Calculated properties

antiperovskite Ca3SnO in Pm-3m (+1.5% biaxial strain in the (111) plane, other dimensions held) was studied in rSCAN (remark: doubtful: the gap is so narrow that the bands may be crossed or inverted), where its calculated minimum vertical band gap equals 0.115 eV.
Within r²SCANh, trigonal CdHg3Zn2S6 in P3m1 is found to have a calculated minimum vertical band gap of 1.181 eV.
Within DFT-PBEsol, orthorhombic InAl4Sb5 in Imm2 ((001) plane strained biaxially by +1.5%) is found to have a calculated minimum vertical band gap of 0.913 eV.
Experimentally, unstrained AgAlSe2 (I-42d) has a band gap of 2.7 eV (powder, diffuse reflectance). chalcopyrite silver aluminum selenide in I-42d (ε = +2% along [100], all other strain components zero) was studied in r²SCAN+D4, where its calculated minimum vertical band gap equals 1.763 eV.
Within DFT-r2SCAN, trigonal SnGeSi4 in P3m1 (P = 1 GPa) is found to have a calculated minimum vertical band gap of 0.561 eV.
Within DD-RSH-CAM, CsGaTe2 in C2/c is found to have a calculated minimum vertical band gap of 2.873 eV.
Within DFT-r2SCAN, rhombohedral BeZnTe2 in R3m (biaxially strained by +4.5% in the (0001) plane, cell otherwise fixed) is found to have a calculated minimum vertical band gap of 2.078 eV.
rhombohedral HgIn4Sb4S in R3m was studied in PBE0, where its calculated minimum vertical band gap equals 0.744 eV.